With r²SCAN, we obtain for AlLuSr3O6 (R-3c, no. 167) a volume of 13.7 Å³ per atom.
Calculations on HgRa3 (P63/mmc, no. 194) with r²SCAN yield a volume of 63.7 Å³ per atom.
With optB86b-vdW, we obtain for ordered Ta0.5Nb0.5SeCl (Pmn21, no. 31) a volume of 20.9 Å³ per atom.
With r²SCAN, we obtain for ZrNi2Si (P63/mmc, no. 194) a volume of 13.7 Å³ per atom.
Calculations on MoTi3Y2O12 (P-1, no. 2) with r²SCAN yield a volume of 11.4 Å³ per atom.
With r²SCAN+rVV10, we obtain for NiY6I10 (P-1, no. 2) a volume of 36.2 Å³ per atom. In the lab, NiY6I10 (P-1) shows a volume of 36.06 Å³/atom (293 K, diffraction).
Calculations on Ti3La2O9 (P-3c1, no. 165) with r²SCAN yield a volume of 12.5 Å³ per atom.
With r²SCAN, we obtain for Ni2BaSb2 (I4/mmm, no. 139) a volume of 22.9 Å³ per atom.
Calculations on RbNaP2O6 (P1) with r²SCAN+rVV10 yield a volume of 15.1 Å³ per atom.
Calculations on Li4Al3Si3O12Cl (P-43n) with r²SCAN+rVV10 yield a volume of 12.8 Å³ per atom.
Calculations on Pt2PdNa2Se4 (Fmmm, no. 69) with r²SCAN+rVV10 yield a volume of 22.7 Å³ per atom.
Calculations on Os7RuTcC (P3m1, no. 156) with r²SCAN yield a volume of 13.1 Å³ per atom.
With r²SCAN, we obtain for IrCa3C4 (Immm, no. 71) a volume of 14.5 Å³ per atom.
With r²SCAN, we obtain for Cs2Pt (P63/mmc) a volume of 38.0 Å³ per atom.
Calculations on RhSrSi (P4/nmm, no. 129) with r²SCAN yield a volume of 24.8 Å³ per atom.
With r²SCAN, we obtain for TbNi2Sn2 (P4/nmm) a volume of 19.1 Å³ per atom.
With r²SCAN+rVV10, we obtain for Zn2CuTi (P4/mmm, no. 123) a volume of 14.1 Å³ per atom.
With GGA-PBE, we obtain for Fe2ZrSi2 (I4/mmm, no. 139) a volume of 13.8 Å³ per atom.
Calculations on NiBaN (P42/mmc, no. 131) with r²SCAN yield a volume of 18.6 Å³ per atom. As measured, NiBaN (Pnma) has a volume of 19.89 Å³/atom (diffraction).
Calculations on K3Be2N5 (Aea2, no. 41) with r²SCAN yield a volume of 14.7 Å³ per atom.
Calculations on Mg2B (Pnma, no. 62) with GGA-PBEsol yield a volume of 14.8 Å³ per atom.
With r²SCAN+rVV10, we obtain for monoclinic potassium hexachlorostannate(IV) a volume of 27.1 Å³ per atom. Experimentally, K2SnCl6 (P4/mnc) has a volume of 27.61 Å³/atom (diffraction).
With r²SCAN, we obtain for ThBa2TeO6 (R-3, no. 148) a volume of 17.2 Å³ per atom.
Calculations on NaLaO(OH)2 (P-1) with HSE yield a volume of 11.9 Å³ per atom.
With r²SCAN, we obtain for LiIrPtAl (P4/nmm) a volume of 12.9 Å³ per atom.
With r²SCAN, we obtain for CaICl (calcium chloride iodide) (P213, no. 198) a volume of 31.9 Å³ per atom.
With r²SCAN+rVV10, we obtain for Rb2GeI2Br2 (Fmm2, no. 42) a volume of 38.5 Å³ per atom.
Calculations on PdMgLi2O3 (Pmmm, no. 47) with r²SCAN yield a volume of 10.2 Å³ per atom.
With GGA-PBE, we obtain for Ta2Ti (I4/mmm, no. 139) a volume of 17.9 Å³ per atom.
Calculations on InSeI (indium selenoiodide) (P3m1, no. 156) with optB86b-vdW yield a volume of 34.6 Å³ per atom. Measurements on InSeI (I41/a) find a volume of 36.45 Å³/atom (diffraction).
Calculations on BiAgSBr2 (Cmcm, no. 63) with r²SCAN+rVV10 yield a volume of 25.8 Å³ per atom.
Calculations on WTa6Ti (P4/mmm, no. 123) with r²SCAN+rVV10 yield a volume of 17.4 Å³ per atom.